Benchmark for WP2 (Cmc21)

### Debye temperature
| source | value | notes |
|---|---|---|
| r²SCAN | 530 K | calculated |
| experiment | 564 K | orthorhombic Cmc2_1, single crystal, calorimetric, heat capacity |

### Highest zone-center phonon (calculated without LO-TO splitting)
| source | value | notes |
|---|---|---|
| r²SCAN | 545.1 cm⁻¹ | calculated |
| MACE-MPA-0 (machine-learned potential) | 432.4 cm⁻¹ | calculated |
| PBEsol | 538.1 cm⁻¹ | calculated |
| PET-OMAD-S (machine-learned potential) | 520.3 cm⁻¹ | calculated |
| experiment | 550 cm⁻¹ | single crystal, Raman scattering |

### Band gap
| source | value | notes |
|---|---|---|
| r2SCAN-L | 0.00 eV | calculated |
| AM05 | 0.00 eV | calculated |
| PBE | 0.00 eV | calculated |
| LDA | 0.00 eV | calculated |
| GAM | 0.00 eV | calculated |
| r²SCAN | 0.00 eV | calculated |
| PBEsol | 0.00 eV | calculated |
| rSCAN | 0.00 eV | calculated |
| HSE06 | 0.00 eV | calculated |
| TM | 0.00 eV | calculated |
| MS2 | 0.00 eV | calculated |
| MS-B86bl | 0.00 eV | calculated |
| mTASK | 0.00 eV | calculated |
| rVV10 | 0.00 eV | calculated |
| experiment | 0 eV | a metal, no gap |

### Density
| source | value | notes |
|---|---|---|
| PBEsol | 9.372 g/cm³ | calculated |
| PBE | 9.128 g/cm³ | calculated |
| r2SCAN+rVV10 | 9.26 g/cm³ | calculated |
| r2SCANh | 9.28 g/cm³ | calculated |
| LDA | 9.467 g/cm³ | calculated |
| r²SCAN | 9.2 g/cm³ | calculated |
| experiment | 9.17 g/cm³ | MoP2 type |

### Bulk modulus
| source | value | notes |
|---|---|---|
| r²SCAN | 198 GPa | calculated |
| experiment | 234 GPa | equation-of-state fit to compression data |

### Volume
| source | value | notes |
|---|---|---|
| HSEsol+SOC | 14.28 Å³/atom | calculated |
| HSE06 | 14.53 Å³/atom | calculated |
| PET-OMat-S (machine-learned potential) | 14.9 Å³/atom | calculated |
| PET-MAD-S 1.6 (machine-learned potential) | 14.81 Å³/atom | calculated |
| SevenNet-0 (machine-learned potential) | 14.99 Å³/atom | calculated |
| HISS | 14.4 Å³/atom | calculated |
| BLYP | 15.88 Å³/atom | calculated |
| PET-OMAD-S (machine-learned potential) | 14.52 Å³/atom | calculated |
| LDA | 14.27 Å³/atom | calculated |
| PBEsol | 14.49 Å³/atom | calculated |
| r²SCAN | 14.79 Å³/atom | calculated |
| SevenNet-l3i5 (machine-learned potential) | 14.92 Å³/atom | calculated |
| PBE | 14.91 Å³/atom | calculated |
| CHGNet 0.3.0 (machine-learned potential) | 15.06 Å³/atom | calculated |
| experiment | 14.64 Å³/atom | diffraction |